Simulation summary

Formula & Symmetry & Method & Elastic constant C44 [GPa] & Elastic constant C66 [GPa] & lab value \\
\hline
CdSiP2 chalcopyrite & - & r2SCAN & 58.4 & 54.5 & - \\
wulfenite (PbMoO4) & I41/a & r2SCAN & 27.0 & 39.7 & C44 26.4 GPa (single crystal, 293 K), C66 35.4 GPa (single crystal, 293 K) \\
L12 NbRh3 & - & r2SCAN & 192 & 192 & - \\
skutterudite CoAs3 & - & r2SCAN & 89.0 & 89.0 & - \\
cubic ErPdBi & F-43m & r2SCAN & 45.5 & 45.5 & - \\
cubic NaBrO3 & P2_13 & r2SCAN & 17.2 & 17.2 & C44 15.1 GPa (298 K, ultrasonic pulse superposition) \\
rock-salt PbSe & - & r2SCAN & 18.2 & 18.2 & C44 15.9 GPa (300 K) \\